Computed values

Crystal	Symmetry	Theory	Result	expt.
Mn$_3$In$_2$Sb$_3$O$_{14}$	C2/m	HSE06 hybrid DFT	computed min. direct gap 2.13 eV; computed fundamental gap including spin–orbit effects 2.13 eV	-
Pb4Hf2Sb2O13	Imm2	HSE06 hybrid DFT	computed min. direct gap 3.32 eV; computed fundamental gap including spin–orbit effects 2.32 eV; computed direct band gap with SOC 3.19 eV	-
C$_{16}$H$_{15}$IN$_2$	P-1	HSE06 hybrid DFT	computed min. direct gap 2.47 eV; computed fundamental gap including spin–orbit effects 2.41 eV; computed direct band gap with SOC 2.46 eV	-
K2OsNCl5	Pnma	HSE06 hybrid DFT	computed min. direct gap 3.34 eV; computed fundamental gap including spin–orbit effects 3.30 eV; computed direct band gap with SOC 3.30 eV	-
Mg$_7$(HPO$_4$)$_4$(PO$_4$)$_2$	P-1	HSE06 hybrid DFT	computed min. direct gap 7.34 eV; computed fundamental gap including spin–orbit effects 7.23 eV	-
C$_5$H$_7$Cl$_2$NO$_2$	P2$_1$/c	HSE06 hybrid DFT	computed min. direct gap 4.09 eV; computed fundamental gap including spin–orbit effects 4.09 eV	-
C$_6$H$_{16}$BrN	P2$_1$	HSE06 hybrid DFT	computed min. direct gap 6.52 eV; computed fundamental gap including spin–orbit effects 6.35 eV; computed direct band gap with SOC 6.43 eV	-
Li$_2$PbPuS$_4$	P2/m	HSE06 hybrid DFT	computed min. direct gap 0.86 eV	-
Na$_2$Sc$_2$RhO$_6$	C2/m	r2SCAN meta-GGA	computed min. direct gap 0.47 eV	-
K$_3$La$_3$PuO$_8$	R-3m	HSE06 hybrid DFT	computed min. direct gap 3.36 eV	-
CrH$_2$P$_3$O$_{10}$	P2$_1$/c	HSE06 hybrid DFT	computed min. direct gap 5.24 eV	-
LiSrGdTe$_3$	Cmcm	HSE06 hybrid DFT	computed min. direct gap 1.78 eV; computed fundamental gap including spin–orbit effects 1.35 eV	-
Ag$_3$RhF$_6$	Fmmm	r2SCAN meta-GGA	computed min. direct gap 0.99 eV	-
SrAg$_2$SnSe$_2$S$_2$	C2	HSE06 hybrid DFT	computed min. direct gap 1.39 eV; computed fundamental gap including spin–orbit effects 0.81 eV; computed direct band gap with SOC 1.39 eV	-
RbLuS2	R-3m	HSE06 hybrid DFT	computed min. direct gap 4.12 eV; computed fundamental gap including spin–orbit effects 3.17 eV	RbLuS2 (R-3m): optical gap = 4.0 eV (at room temperature, from photoluminescence excitation spectra, on an Eu-doped single crystal)
Au$_2$F$_5$	C2/c	r2SCAN meta-GGA	computed min. direct gap 0.21 eV; computed fundamental gap including spin–orbit effects 0.23 eV	-
Cs$_3$Sb$_2$Br$_6$Cl$_3$	P-3m1	HSE06 hybrid DFT	computed min. direct gap 2.55 eV; computed fundamental gap including spin–orbit effects 2.45 eV; computed direct band gap with SOC 2.45 eV	-
AuF$_2$	Cmce	HSE06 hybrid DFT	computed min. direct gap 2.50 eV; computed fundamental gap including spin–orbit effects 2.10 eV	-
melilite-type Gd$_2$Be$_2$GeO$_7$	-	r2SCAN meta-GGA	computed min. direct gap 4.95 eV	-
AcBiOS2	P4/nmm	HSE06 hybrid DFT	computed min. direct gap 1.33 eV; computed fundamental gap including spin–orbit effects 0.77 eV; computed direct band gap with SOC 0.77 eV	-
MgS	Pm-3n	r²SCAN+rVV10	computed min. direct gap 3.43 eV	-
LiTlTe$_2$	I-42d	HSE06 hybrid DFT	computed min. direct gap 1.43 eV; computed fundamental gap including spin–orbit effects 1.11 eV; computed direct band gap with SOC 1.11 eV	-
PbV2O6	Pnma	HSE06 hybrid DFT	computed min. direct gap 3.46 eV; computed fundamental gap including spin–orbit effects 3.31 eV; computed direct band gap with SOC 3.41 eV	band gap = 2.6 eV
La$_4$MgSi$_3$O$_{13}$	P6$_3$	HSE06 hybrid DFT	computed min. direct gap 6.36 eV; computed fundamental gap including spin–orbit effects 6.36 eV	-